## Sn2PbSi in C2, #5, at the lattice parameters of Sn2GeSi
r²SCAN results
calculated energy band gap: 0.00 eV

## Zr2TiAu in P4/mmm, #123
HISS results
lowest zone-centre optic mode frequency (negative when imaginary): 92.64 cm⁻¹

## Ag3TiF7 in R3m, #160, +1% uniaxial deformation along [11-20]
PBEsol results
atomic volume: 13.1 Å³ per atom

## rock-salt CsF in Fm-3m, #225
PBEsol results
atomic volume: 26.3 Å³ per atom
observed: volume = 27.11 Å³/atom (diffraction)

## monoclinic WO3 in P2_1/c, #14
HSE06 results
remark: doubtful: this method may have relaxed the cell to another structure than the given one
calculated energy band gap: 2.86 eV
observed: band gap = 2.8 eV (monoclinic)

## Pb3Sn3S4Se2 in P3m1, #156
PBEsol results
lowest zone-centre optic mode frequency (negative when imaginary): 30.52 cm⁻¹

## Rh3Ag2Sb in P-3m1, +2.4% biaxial strain in the (0001) plane
PBEsol results
atomic volume: 16.0 Å³ per atom

## Hf3CuAl3Si2 in P-62m, #189
SCAN+rVV10 results
electronic density of states near the Fermi level (within about 0.2 eV): 0.282 states/eV per atom